First-principles data

Fe₂Co₃Ni₃ in P4̄m2 | SCAN | DOS within ~0.2 eV of EF: 0.639 states/eV per atom | spin polarization ratio near the Fermi energy: -54.18 % | maximum local spin moment: 3.039 Bohr magnetons
NbMo₃As₄ in Pm, +1% biaxial strain in the (001) plane, other dimensions held | PW91 | DOS within ~0.2 eV of EF: 0.573 states/eV per atom
TaRu₂Co in P4/mmm | PBEsol | DOS within ~0.2 eV of EF: 1.091 states/eV per atom | ⟨vF⟩: 3.964 10⁵ m/s | Voigt–Reuss–Hill shear modulus: 138.1 GPa | Hill-averaged Young's modulus: 358.2 GPa | stiffness matrix element C11: 408.4 GPa | stiffness matrix element C12: 224.8 GPa
ordered MoAs₀.₅P₀.₅ in P6̄m2, on the lattice of Ta2AsP | PBE | DOS within ~0.2 eV of EF: 0.495 states/eV per atom | ⟨vF⟩: 5.155 10⁵ m/s
LiLa₂ZnGa₂ in P6̄m2 | WC | DOS within ~0.2 eV of EF: 1.243 states/eV per atom
Ta₂Nb₂CN₃ in I4/mmm, +3% biaxial strain in the (001) plane | revTPSS | DOS within ~0.2 eV of EF: 0.480 states/eV per atom
PtAu in P-6m2, +1% uniaxial strain along [0001], other dimensions held | PBEsol | DOS within ~0.2 eV of EF: 0.510 states/eV per atom | ⟨vF⟩: 7.261 10⁵ m/s | strain energy: 1.627 meV atom⁻¹ | σ (uniaxial, tension positive): 2.951 GPa
Mn₂AlB₂ MAB phase, +1% uniaxial strain along [100] | PBE | DOS within ~0.2 eV of EF: 0.512 states/eV per atom | spin polarization ratio near the Fermi energy: 28.92 % | maximum local spin moment: 0.404 Bohr magnetons | strain energy: 0.938 meV atom⁻¹ | σ (uniaxial, tension positive): 3.530 GPa; vs expt.: unstrained Mn2AlB2 (Cmmm): ordered moment = 0.71 μB (for Mn, 1.6 K, neutron powder diffraction)